First-principles data

rVV10 gives Ca1 I3 In1 (Cmcm) a volume of 39.4 Å³ per atom.

Measurements on Nb5Si3 (I4/mcm) find a volume of 15.91 Å³/atom (diffraction). r²SCAN gives Nb5Si3 (I4/mcm) a volume of 16.1 Å³ per atom.

GGA-PBEsol gives Al4 Cr1 (I4/m) (moments aligned ferromagnetically) a volume of 14.3 Å³ per atom.

MACE-MPA-0 (machine-learned potential) gives Co2Cu5Al (R-3m) (+0.75% uniaxial strain along [0001]) a volume of 12.2 Å³ per atom.

GGA-PBEsol gives La1 O6 Os1 Sb1 (P312) a volume of 14.0 Å³ per atom.

GGA-PBEsol gives LaGdBiO2 (P4/mmm) a volume of 21.5 Å³ per atom.

PET-MAD-S 1.6 (machine-learned potential) predicts that TaNbWMo (P4mm) has a volume of 16.9 Å³ per atom.

GGA-PBEsol predicts that Co2 Fe4 Ni1 Pd1 (P4mm) (uniaxial [110] strain of -1%) has a volume of 11.5 Å³ per atom.

SOGGA predicts that Hg3 S5 Se3 Zn5 (P3m1) has a volume of 22.3 Å³ per atom.

TPSS gives C2 Mo1 Si1 (P-4m2) (at 5 gigapascals) a volume of 11.5 Å³ per atom.

Measurements on Mn1 Mo1 O4 (C2/m) find a volume of 14.23 Å³/atom (diffraction). GGA-PBEsol gives Mn1 Mo1 O4 (P4/nbm) (remark: not the ground state) a volume of 10.8 Å³ per atom.

r²SCAN predicts that Y2Hf3ScRh6 (I4mm) has a volume of 18.1 Å³ per atom.